How well do first-principles methods describe InI2 (Pnna)?

Density
- calculated, r2SCAN+rVV10: 4.83 g/cm³
- calculated, r2SCANh: 4.55 g/cm³
- calculated, HSEsol: 4.86 g/cm³
- calculated, HSE: 4.33 g/cm³
- calculated, HSE06+D3: 5.04 g/cm³
- experiment: 4.71 g/cm³ (298 K)

Volume
- calculated, r2SCANh: 44.84 Å³/atom
- calculated, GGA-PBEsol: 41.13 Å³/atom
- calculated, r2SCAN+rVV10: 42.21 Å³/atom
- calculated, HSE06+D3: 40.52 Å³/atom
- calculated, r²SCAN: 44.83 Å³/atom
- calculated, HSE: 46.98 Å³/atom
- calculated, PET-OMAD-S (machine-learned potential): 40.8 Å³/atom
- calculated, HSEsol: 41.99 Å³/atom
- experiment: 42.98 Å³/atom (diffraction)